DFT (PBEsol) run on Hf₂Ga₂Al [No. 43], neutral antisite gallium on the aluminum sublattice, 30-atom cell, from the pure elements finished: E_f = -0.06 eV
N12 run on Ir2Si [Pnma], (001) surface, 11.5 Å film finished: computed energy gap = 0.00 eV
hybrid DFT (HSE06) run on CaIrO₃ [No. 148] finished: net spin moment = 0.20 μB/atom; vs experiment: CaIrO3 (Cmcm): saturation moment per atom = 0.008 μB (polycrystal, 5 K, SQUID magnetometry)
DFT (PBEsol) run on MgZrNi₂, (010) surface slab, about 10 Å thick (on the ordered crystal's own axes), with Zn for the outermost Mg finished: density of states N(E) averaged over approximately EF ± 0.2 eV = 0.797 states/eV per atom
MACE-MPA-0 (machine-learned potential) run on Ba₈ZnHg₃O₁₂ [No. 1] finished: cell volume per atom = 20.3 Å^3/atom
DFT (PBEsol) run on TaNb6C2N5 [P-6m2] finished: density of states N(E) averaged over approximately EF ± 0.4 eV = 0.372 states/eV per atom, isotropic shear modulus μ (Hill approximation) = 198.4 GPa, VRH-averaged elastic modulus E = 494.2 GPa, C11 = 564.9 GPa, C12 = 223.0 GPa, C13 = 135.1 GPa
rev-vdW-DF2 run on V₃Mo [No. 63], (110) facet, 14.6 Å film finished: density of states N(E) averaged over approximately EF ± 0.2 eV = 1.298 states/eV per atom
DFT (r2SCAN) run on Pb₂SnS₃ [No. 71], (001) facet, 12.4 Å film finished: electron affinity χ = 3.00 eV
rVV10 run on hexagonal Sb2Te [P-3m1], Sc substituting for Sb (site 1 of 3), 1 in 24 (remark: doubtful) finished: density of states N(E) averaged over approximately EF ± 0.4 eV = 0.282 states/eV per atom
DFT (r2SCAN) run on EuSeO₃Cl [No. 62], gallium substituting for selenium, 1 in 4 finished: total spin magnetic moment of the cell = 23 μB
DFT (PBEsol) run on Ca₈As₅S [No. 82], antimony substituting for arsenic (site 2 of 2), 1 in 10 finished: substitutional energy = 0.52 eV
SG4 run on TiRhCu₄ [No. 216], neutral missing titanium atom, 24-atom cell finished: density of states N(E) averaged over approximately EF ± 0.4 eV = 0.636 states/eV per atom